r2SCAN+rVV10 gives ZnInIO6 [P321] a formation enthalpy of -1.1 eV per atom.
VASP (PBEsol) predicts that H in Cu–10000 ppm Sc at 150 °C has a diffusion barrier of 0.410 eV and a trap binding energy of 0.0670 eV.
GGA-PBE predicts that Ca2IrIn [Fm-3m] has a formation enthalpy of -0.2 eV per atom.
GGA-PBE gives YAg [Pm-3m] a formation enthalpy of -0.3 eV per atom. In the lab, it shows a formation enthalpy of -53.6 kJ/mol.
PET-MAD (on structures that it relaxed, not DFT) gives the (0001) face of CaRh3 [R-3m] an activation energy for dissociative chemisorption of N2(g) (ML potential energies and geometries) of 0.83 eV and a MLIP activation barrier Ea for dissociation of adsorbed N2 at MLIP-optimized geometries of 1.98 eV.
r2SCAN+rVV10 predicts that Sr2RhTaO6 [P21/c] has a calculated density of 7.43 g/cc, a decomposition energy ΔEd (compound minus competing phases) of -36 meV/atom and a crystal binding energy relative to isolated atoms of 6.32 eV per atom.
ΔSCF r2SCAN with Berry-phase dipoles predicts that the neutral OV center in 3C-SiC under (+2, +2, −1)% strain has a Stark-effect dipole Δpz of -0.614 D.
r²SCAN predicts that AcAuTl [F-43m] has a net spin moment of 0.0 μB per atom.
r2SCAN+rVV10 gives scheelite-type LiBiF4 a net spin moment of 0.0 μB per atom.
r²SCAN predicts that NiCuZn [Imm2] has a mean atomic volume of 12 Å3/atom.
Our DFT code (PBEsol) gives Si: silicon with 1 C, 1 O, 1 Si and 1 H added, structure 704426 an energy relative to the starting structure of -0.16 eV.
r²SCAN gives Eu2NH2 [P-3m1] a formation enthalpy of -0.8 eV per atom.
r²SCAN gives Pb2Bi2Te5 [P-3m1] a calculated density of 7.41 g/cc, a crystal binding energy relative to isolated atoms of 2.71 eV per atom and a DOS at EF of 0.063 per eV per atom. As measured, Pb2Bi2Te5 (Pb2Bi2Se5 type, P-3m1) has a density of 8.1 g/cm³ (film, from lattice parameters, electron diffraction).
HSE gives YPaO4 [I41/amd] a theoretical Eg of 4.5 eV.
r²SCAN predicts that PdPtCu [P-3m1] (remark: the magnetic order is undecided) has a site magnetic moment (max.) of 0.16 Bohr magnetons, a μ0M of 0.07 T, a spin polarization ratio at the Fermi energy (absolute value) of 0.0 % and a lowest energy among non-FM spin configurations, referenced to FM of 2 meV per magnetic atom.
r²SCAN predicts that ordered Cs0.5Li0.5YO2 [P63mc] has a mean atomic volume of 16 Å3/atom.
r²SCAN predicts that SrNi2 [Fd-3m] has a net spin moment of 0.1 μB per atom.
B3LYP-D3(BJ) saddle energies with OrbMol vibrations in transition-state theory and a hole-coating simulation predicts that Me2Ge(H)NMe2 at 350 °C has a log10 of the exposure required to coat the hole, in Pa·s of 1.98.
RPBE gives the (10-10) face of ordered W0.75Mo0.25C [P-6m2] a ΔE_N (RPBE) of -0.69 eV.
HSE06+D3 predicts that Tl2BeSe2 [Ibam] has a formation enthalpy of -0.5 eV per atom.
r²SCAN predicts that PbAl2S4 [Cccm] has a calculated density of 3.95 g/cc and a crystal binding energy relative to isolated atoms of 4.24 eV per atom. When PbAl2S4 (tetragonal) is measured, the density is 4.17 g/cm³ (directly measured, not X-ray).
r²SCAN predicts that europium hydride chloride (EuHCl) [P4/nmm] has a net spin moment of 2.3 μB per atom.
HSE predicts that high-temperature monoclinic bismuth orthophosphate has a theoretical minimum direct band gap of 5.58 eV.
r²SCAN gives half-Heusler TiRuSb a mean atomic volume of 19 Å3/atom.
r²SCAN predicts that ThPd2 [I4/mmm] has a mean atomic volume of 21 Å3/atom.
drift-diffusion with the PBEsol/HSE06 barrier predicts that WC/HfO2/SiO2 (t_HfO2 = 2.3 nm, t_SiO2 = 0.7 nm) has a gate-source threshold voltage of -0.0391 V.
r2SCAN+rVV10 gives In3TaSe4 [I-43m] a mean atomic volume of 29 Å3/atom.
r²SCAN predicts that Li2Nb8Rh7Pt2 [I4/mmm] has a formation enthalpy of -0.5 eV per atom.
VASP (PBE+U) gives Ag(100)|NiO|MnO at +2% strain a workfunction of 2.81 eV, an ordering energy ΔE of 39.6 meV and a work of separation per unit area of 0.477 J/m².
Our DFT code (PBE) gives Pt3Rh on Ir(111) at 250 °C and 10000 Pa a minimum exchange energy with the second layer of 0.03 eV, an Ea(OH + H) of 0.26 eV and a common logarithm of the cleaning duration in seconds of -4.04.
r2SCAN+rVV10 gives B2 YRh [Pm-3m] a mean atomic volume of 20 Å3/atom. As measured, it has a volume of 19.77 Å³/atom (diffraction).
r²SCAN predicts that TbAl2 [P6/mmm] has a mean atomic volume of 21 Å3/atom.